Crystal, Symmetry, System, experiment, Theory, Remark, Result
Hf₂TiSe₆, -, two-dimensional (2D) nanosheet, -, r2SCAN, -, theoretical band gap 0.40 eV
tetragonal Ba₂HfO₄, I4/mmm, at 4 GPa, -, HSE06@PBE, -, theoretical smallest direct gap 5.166 eV
tetragonal niobium dioxide, I4₁/amd, -1% biaxial strain in the (001) plane, -, r2SCAN, -, strain normal to the (001) plane 0.343 %
PtIn2, Fm-3m, "+2% biaxial strain in the (001) plane, other dimensions held", -, PET-OMat-S (machine-learned potential), -, lowest optical phonon at the zone centre (negative if imaginary) 110.7 cm⁻¹
hexagonal Lu₃CuS₃Te₂, P-62m, +1.5% biaxial strain in the (10-10) plane, -, PBE, -, mean electron effective mass 0.54 m_e
TiTaCo8Cu2, R3m, -, -, vdW-DF-C09, -, density of states within about 0.4 eV of the Fermi level 1.276 states/eV per atom; spin polarisation near the Fermi level -45.60 %; largest spin moment on one atom 0.885 μB
monoclinic Ti₄CN₃, C2/m, -0.8% uniaxial strain along [100], -, LDA, -, volume 9.2 Å³/atom
orthorhombic Cd₆SeSTe₄, C222, -, -, r2SCAN, -, volume 32.4 Å³/atom
Co2InAlO5, P63/mmc, -, -, PBE+U, -, lattice constant a 3.320 Å; lattice constant c 22.23 Å
LaCrTeO6, P-31c, +2.25% uniaxial strain along [11-20], -, HSE06, -, largest spin moment on one atom 2.853 μB
orthorhombic Sc₂HfO₅, Cmc2₁, -1.2% uniaxial strain along [100], -, WC, -, theoretical smallest direct gap 4.729 eV
hexagonal ordered GaTe₀.₅Se₀.₅, P6₃mc, -, -, PBEsol+D3(BJ), doubtful: the gap is so narrow that the bands may be inverted, mean electron effective mass 0.07 m_e
Pb4ZrO6, R-3c, -, -, PBEsol, -, density 9.451 g/cm³; mean distance to the nearest neighbour 2.262 Å; lattice constant a 10.09 Å; lattice constant c 12.15 Å; mean distance from the Pb site to its first shell of neighbours 2.720 Å
orthorhombic manganese disulfide, Pnma, -0.8% biaxial strain in the (001) plane, unstrained MnS2 (Pa-3): volume = 18.76 Å³/atom (diffraction), PET-OMat-S (machine-learned potential), doubtful: it relaxed to a cell whose proportions differ from the given one's by over 8%, volume 17.3 Å³/atom
B2 AlCo, Pm-3m, -, -, MACE-MPA-0 (machine-learned potential), without LO-TO splitting, highest zone-center phonon frequency 289 cm-1
cubic Ba₂TiPbO₆, Fm-3m, -2.4% biaxial strain in the (001) plane, -, PET-OMat-S (machine-learned potential), -, "energy relative to the unstrained cell 14.34 meV/atom; mean in-plane stress, positive in tension -6.862 GPa"